| compound | symmetry | case | method | result | measured |
|---|---|---|---|---|---|
| MgCd4ZnSe6 | Pm | Cl incorporated on the Se sublattice (site 2 of 6), 1/12 substitution | DFT (LDA) | lattice parameter a 7.286 Å; b 4.196 Å; lattice constant c 10.32 Å; mean distance between the dopant and its 4 nearest neighbours 2.697 Å; per-atom volume change ΔV/V0 1.155 % | - |
| TaMoSSe3 | P3m1 | - | PBE+D3(BJ) | lattice parameter a 3.319 Å; lattice constant c 12.50 Å | - |
| wurtzite BeTe | P63mc | Bi incorporated on the Te sublattice, doped with 5.56% bismuth | DFT-PBEsol | lattice parameter a 3.945 Å; lattice constant c 6.560 Å; mean distance between the dopant and its 4 nearest neighbours 2.474 Å; per-atom volume change ΔV/V0 0.161 % | - |
| Fe4Co3Pd | Im-3m | - | DFT (LDA) | lattice parameter a 5.648 Å | - |
| Ni2CuAl3 | P4mm | - | DFT-PBEsol | lattice parameter a 3.017 Å; lattice constant c 8.134 Å | - |
| ordered Ga0.5Al0.5P | Pmc21 | - | DFT-PBEsol | lattice parameter a 3.850 Å; b 6.660 Å; lattice constant c 6.332 Å; density 3.245 g/cm3; average distance from each atom to its closest neighbor 2.358 Å; shortest interatomic distance 2.355 Å | - |
| MgAuGa | P-62m | - | DFT-PBEsol | lattice parameter a 7.385 Å; lattice constant c 3.317 Å | a = 7.368, c = 3.374 Å (296 K, X-ray diffraction) |
| ordered WS0.5Se1.5 | Pmc21 | - | r2SCAN+D3(BJ) | lattice parameter a 3.266 Å; b 5.653 Å; lattice constant c 12.95 Å; density 8.845 g/cm3; average distance from each atom to its closest neighbor 2.467 Å; mean layer spacing 6.475 Å | - |
| RhCo | P-6m2 | +2% biaxial strain in the (0001) plane | DFT-PBEsol | lattice parameter a 2.672 Å; lattice constant c 4.087 Å | - |
| CdZn5S3Se3 | P3m1 | Ga substituting for Zn (site 3 of 5), 20% Ga | DFT-r2SCAN | lattice parameter a 4.029 Å; lattice constant c 19.42 Å; mean distance between the dopant and its 4 nearest neighbours 2.438 Å; per-atom volume change ΔV/V0 3.306 % | - |
| romarchite (SnO) | - | - | PBE+D3(BJ) | lattice parameter a 3.845 Å; lattice constant c 4.744 Å; density 6.380 g/cm3; average distance from each atom to its closest neighbor 2.245 Å; mean layer spacing 4.744 Å | a = 3.802, c = 4.836 Å (litharge type (B10), 299 K), density = 6.45 g/cm³ (tetragonal, 298 K) |
| Al2NP | P3m1 | C incorporated on the N sublattice, 1/9 substitution | DFT-PBE | lattice parameter a 3.458 Å; lattice constant c 5.882 Å; mean distance between the dopant and its 4 nearest neighbours 2.013 Å; per-atom volume change ΔV/V0 -0.132 % | - |